Calculated properties

According to transition-state theory on optB88-vdW//r²SCAN+rVV10, bis(dimethylamino)dimethylsilane adsorbed on hydroxylated monoclinic ZrO2(-111), with 4.5 bridging OH per nm² (1.33 nm² cell, gas at 10 Pa) (remark: not checked against measurements; includes a rearrangement of the surface) has a log10 θ$_{mol}$,eq (fractional, non-reactive) at 250 °C of -3.0.
At the optB88-vdW//rev-vdW-DF2 level, SiClI2 adsorbed on Sc/Si-terminated ScSi(010) (axes c < a < b) (remark: the same calculation in rev-vdW-DF2 missed its lab check; the program warned about an electronic state) shows a ΔE$_{form}$ (ref. HCl(g), SiH$_4$(g), HI(g), H$_2$(g)) of -5.17 eV.
At the r²SCAN+rVV10 level, a free-standing (010) slab of polar orthorhombic (Pca21) Hf$_{0.5}$Zr$_{0.5}$O$_2$ with 6 cation layers (P ∥ c, alternating Hf/Zr planes, 2×1 cell, clean) (remark: not checked against measurements; the k-mesh can miss a band edge) shows an electron affinity from the bulk CBM, averaged over both surfaces of 3.82 eV.
According to HSE06 on r²SCAN geometries, an O atom (bonded to 1 In, 1 Ga and 1 Zn; 3.48 Å from the defect) at an O vacancy holding one H (charge +1; as H on metal; the missing O was bonded to 2 In and 2 Zn; nearest metals In at 2.0 Å, Zn at 2.2 Å, In at 2.3 Å, Zn at 2.6 Å and In at 3.4 Å) in amorphous In-Ga-Zn-O (In:Ga:Zn = 4:2:3) (remark: such values missed their lab check; a learned potential made the glass) has a ¹⁷O quadrupole coupling constant (C_Q) of 5.22 MHz.
According to PBEsol ΔSCF on HSE06 geometries, a Zr atom (bonded to 7 O at 2.03 to 2.23 Å; 6.2 Å into the amorphous ZrO2 from the interface) in a stack of amorphous ZrO$_2$ on an amorphous SiO$_2$ substrate (remark: atoms' shifts narrowly missed their lab check; one small model of the interface) has a core-level shift (CLS) of Zr 3d from its mean binding energy at interior sites of the amorphous ZrO$_2$ of -0.01 eV, an initial-state contribution to the Zr 3d core-level shift relative to the mean line inside the amorphous ZrO$_2$ of 0.03 eV and a final-state part of the Zr 3d CLS (vs. a-ZrO$_2$ interior mean) of -0.04 eV.
According to r2SCAN meta-GGA, a Ga atom (bonded to 5 O; to 4 O without the defect; 2.95 Å from the defect) at interstitial H (charge -1; as a hydroxyl; nearest metals Ga at 2.4 Å, In at 2.6 Å, In at 2.7 Å, Ga at 2.7 Å and Ga at 2.9 Å) in low-density amorphous InGaZnO$_4$ (5.53 g/cm³) (remark: such values missed their lab check; a learned potential made the glass; metals trap two of the electrons, and in HSE06 such forms are almost never as stable as charge +1) has a ⁷¹Ga C_Q of -19.5 MHz and an EFG asymmetry parameter η of 0.76.
According to r²SCAN+rVV10//rev-vdW-DF2, oxygen adatom layer on the silicon-terminated (112) surface of the tetragonal polymorph of WSi$_2$ (1.24 nm² surface supercell) (remark: not checked against measurements; the surface itself rearranges; may be far too high, as forms that rebuild the surface were set aside) has an average formation energy per adsorbate at a coverage of 12.1 nm⁻², relative to gas-phase O$_2$ of -3.87 eV, an average formation energy per adsorbate at a coverage of 12.9 nm⁻², relative to gas-phase O$_2$ of -3.86 eV, an average formation energy per adsorbate at a coverage of 14.5 nm⁻², relative to gas-phase O$_2$ of -3.82 eV and an average formation energy per adsorbate at a coverage of 16.1 nm⁻², relative to gas-phase O$_2$ of -3.77 eV.
According to PBE0-D3(BJ)//ωB97X-D3(BJ), the gas-phase dissociative ionization e⁻ + MeOH → CH3⁺ + OH + 2 e⁻ (parent molecule: methanol) has a thermochemical onset at 0 K of 13.80 eV.
According to r2SCAN meta-GGA, an O atom (bonded to 4 In; 2.99 Å from the defect) at an O vacancy holding two H (charge +2; as one H on metal and a hydroxyl; the missing O was bonded to 2 In, 1 Ga and 1 Zn; nearest metals In at 2.1 Å, Zn at 2.2 Å, In at 2.2 Å, Ga at 2.4 Å and Ga at 3.7 Å) in amorphous In-Ga-Zn oxide (In:Ga:Zn = 10:1:1) (remark: not checked against measurements; a learned potential made the glass; without the cell's charged background, about 0.2 eV higher per unit of positive charge; with the core hole its sign may differ) has an initial-state oxygen 1s core-electron binding energy minus its mean value in the film without defects of 0.36 eV and a change in the atom's initial-state O 1s binding energy on introducing the defect of 0.10 eV.
According to RPBE, the Σ3 (111)[1-10] symmetric tilt grain boundary in bcc Mo (pulled along its normal at 0 K with the lateral lattice held, 30-site bicrystal 4.5 Å across at its narrowest with boundaries 14 Å apart, 450 eV cutoff) (remark: not checked against measurements; usually a few % past an instability) has a highest normal stress reached in ideal tensile deformation of 33.9 GPa.
According to harmonic transition-state theory on r²SCAN+rVV10//rev-vdW-DF2, the reaction RhF* + H* → Rh* + HF* on Si-terminated MnP-type RhSi(011) (axes b < a < c) (remark: the same calculation in rev-vdW-DF2 missed its lab check on barriers; the saddle is only one stage's, and another may be higher; the barrier may be far too high, as the path may not begin at the reactant's lowest pose; the path may not begin at the reactant's pose; DFT didn't follow the whole path) has a log10(k$_{rev}$/s⁻¹) at 300 °C, per site at unit coverages of 11.0.
According to harmonic transition-state theory on RPBE//rev-vdW-DF2, the reaction C2H6* → 2 CH3* on Al/Rh-terminated RhAl(110) has a log10(k$_{rev}$/s⁻¹) at 300 °C, per site at unit coverages of -2.5 and a log10 of the fraction of gas-phase collisions with the surface that lead to reaction at 300 °C of -27.7.
According to r²SCAN+rVV10, the band of the umbrella of CH3 bonded to Si (2 modes per cell) at the reacting site after the step O-H* + SiMe3Cl → O-SiMe2Cl* + CH4 on amorphous SiO2 with 4.1 OH per nm² (1.5 nm² cell) (remark: not checked against measurements; one small patch, and a learned potential made the glass; the product may have lower forms) has an IR band intensity per simulation cell (electric field along the surface normal) of 24 km/mol.
According to HSE06 hybrid DFT, rhenium on the silicon site (Re$_{Si}$) in 4H-SiC (at a hexagonal (h) Si lattice site, total spin moment 1 μB in the 0 charge state and 0 μB in the -1 charge state) has a mass-weighted structural difference ΔQ = (Σ m$_i$ ΔR_i²)^½ between charge states 0 and -1 of 0.88 amu^½ Å and a largest atomic displacement between the 0 and -1 charge states of 0.07 angstrom.
According to PBE0-D3(BJ)//ωB97X-D3(BJ), the gas-phase dissociative ionization e⁻ + SO2Br2 → SO2Br⁺ (rearranged) + Br + 2 e⁻ (remark: not checked against measurements) has a thermochemical onset at 0 K of 11.84 eV.
At the ωB97M-V//PBE0-D3(BJ) level, the gas-phase reaction [Zn(iPr)2]2 → 2 Zn(iPr)2 (remark: not checked against measurements; the dimer is a loose pair) shows a dissociation enthalpy ΔH at 298 K of 32.3 kJ/mol, a reaction Gibbs energy, Δ$_r$G, at T = 298 K and p = 1 bar of -24 kJ/mol, a reaction Gibbs energy, Δ$_r$G, at T = 500 K and p = 1 bar of -66 kJ/mol and a reaction Gibbs energy, Δ$_r$G, at T = 700 K and p = 1 bar of -107 kJ/mol.
According to ωB97M-V/SMD//B3LYP-D4, the aqueous oxidation of the Si-Si bond of SiF3-Si(SiH3)3 (a cluster model of silicon) by peracetic acid (3 further explicit waters, etchant at 1 mol/L, multistep oxidation) (remark: this method missed its lab check) has a gas-phase electronic contribution to ΔG‡ at 25 °C of 0.3 kJ/mol, a continuum solvation contribution to the Gibbs energy of activation at 25 °C of -15.9 kJ/mol, a zero-point energy contribution to the Gibbs free energy of activation at 25 °C of 4.1 kJ/mol, a thermal enthalpy contribution to the Gibbs free energy of activation at 25 °C of -1.5 kJ/mol and an entropic component of the activation free energy (−TΔS, 25 °C) of 60.4 kJ/mol.
At the harmonic transition-state theory on optB88-vdW//rev-vdW-DF2 level, the surface reaction Ru(acac)(CO)(ads) → Ru(CO)(ads) + acac(ads) on Ru(0001) (acac: acetylacetonate) (remark: the same calculation in rev-vdW-DF2 missed its lab check on barriers; DFT didn't follow the whole path) shows a log10 of the forward rate constant in s⁻¹ at 200 °C of 1.5, a log10 of the forward rate constant in s⁻¹ at 300 °C of 3.2, a log10 of the forward rate constant in s⁻¹ at 400 °C of 4.3 and a log10(k$_{rev}$/s⁻¹) at 300 °C, per site at unit coverages of 6.8.
According to r²SCAN+rVV10, polar orthorhombic Hf$_{0.5}$Zr$_{0.5}$O$_2$ (space group 29) with cation-site Y at 12.5% and compensating O vacancies on 3.12% of the O sublattice ((111) epitaxial film, 0% biaxial strain, alloy modeled by one Hf$_{14}$Zr$_{14}$Y$_4$O$_{62}$ SQS) has an effective coordination number of O of 3.4 and an average bond length of O of 2.146 angstrom.
At the r²SCAN on PBEsol geometries level, amorphous W80P20 (melt-quenched) (remark: a learned potential made the glass) shows an approximate relative weight of W states in the projected DOS at E$_F$ of 98 % and an approximate relative weight of P states in the projected DOS at E$_F$ of 2 %.
At the B2GP-PLYP-D3(BJ)//ωB97X-D3(BJ) level, gaseous Ni(NMe2) (name: (dimethylamido)nickel) (remark: not checked against measurements; the double hybrid and the other functionals disagree; spin-contaminated; an electronic state is unsure) shows an IP_vert of 5.93 eV and an adiabatic ionization energy (AIE) of 5.87 eV.
At the CCSD(T)//ωB97X-D3(BJ) level, the gas-phase ion-pair formation e⁻ + InH2(NEt2) → InH2⁻ + NEt2⁺ (rearranged) + e⁻ (remark: not checked against measurements) shows a thermochemical onset at 0 K of 6.49 eV.
Experimentally, NiAl (Pm-3m) has a work function of 4.8 eV (single crystal, (110) face). At the DFT (PBEsol) level, NiAl(201) (Pm$\bar{3}$m, no. 221) (unreconstructed vicinal with (100) terraces ending in Al, next-to-lowest-energy edge termination in PBEsol with chemical potentials halfway between their limits, least coordinated site 6-coordinate Al, 0.5 extra Al per repeat compared with bulk and terraces) (remark: not checked against measurements) shows a work function of 4.4 eV.
According to scalar-relativistic r²SCAN, the isolated neutral Ne–I diatomic system (lowest-energy state found, μ > 0 for I(δ+) polarity) has a μ(R = 3 Å) of -0.20 D.
At the r²SCAN+rVV10 level, one Cu atom on free-standing graphene with a single C vacancy under 4% biaxial tensile strain (at its adsorption site) (remark: this method missed its lab check) shows a distance from the sheet's mid-plane of 0.81 angstrom.
According to HSE06-D3//r²SCAN+rVV10, clean p(2×2) Ge(100) with tilted (buckled) surface dimers and adsorbed HCl (molecularly adsorbed at 0.78 per nm²) (remark: the same calculation in r2SCAN+rVV10 missed its lab check; at best metastable, as a reacted form is lower in r2SCAN+rVV10) has an adsorption energy, defined as E(adsorbate/surface) − E(surface) − E(free adsorbate) of -0.39 eV.
According to r2SCAN meta-GGA, N trapped at a vacancy of Sc in Al3Sc (Pm-3m) (N next to 4 Al and 1 Sc) has a lowest of the three local vibrational mode energies of N (host atoms fixed) of 46 meV, an energy quantum of the second-highest of the three localised nitrogen vibrations with the host held fixed of 66 meV and a highest N vibrational frequency ħω in the rigid-lattice approximation of 66 meV.
According to CCSD(T)//PBE0-D3(BJ), the gas-phase reaction LaCp2(OEt) → LaCp2 + OEt (remark: not checked against measurements; a large T1 diagnostic) has a BDE_298 of 478.2 kJ/mol.
According to r2SCAN meta-GGA, V_O + F near the interface of a-HfO$_2$ on a-InGaZn$_4$O$_7$ (6.7 Å deep in a-InGaZn$_4$O$_7$, measured from interface 1) (remark: one site in one model; not checked against measurements) has a F binding energy at fixed charge state q = +1 (free-atom reference, positive = bound) of 6.25 eV.
At the HSE06 on r²SCAN+rVV10 geometries level, zinc blende Ga0.75Sc0.25N with La on 4.17% of the cation sites (stress-free, one quasi-random Ga34Sc12La2N48 cell) (remark: not checked against measurements) shows a ΔE relative to wurtzite of 69.1 meV per formula unit.
At the r²SCAN+rVV10 level, the reaction GeH4(g) + Cl* → GeH3* + HCl(g) (exchange with a surface group; the two bonds swap partners) at a surface Si atom on chlorine-passivated silicon (001) surface with 2×1 periodicity (surface cell area 2.36 nm²) shows a ZPE contribution to the surface reaction barrier E$_a$, referenced to the adsorbed reactant of -0.06 eV, a ZPE(TS) − ZPE(separated reactants) of -0.03 eV, a zero-point vibrational energy (ZPVE) correction to the adsorption energy of the reactant before it reacts of 0.03 eV and a zero-point energy correction to the reaction energy from the separated reactants to the separated products of -0.02 eV.
According to scalar-relativistic MP2, the isolated neutral Sc–Tl diatomic system (b = 0 trajectory on the lowest electronic state found, as a function of relative translational energy) (remark: not checked against measurements; lacks spin-orbit coupling, which matters here; less sure, as one determinant describes the pair poorly) has a distance of closest approach at 3 eV of 2.052 angstrom.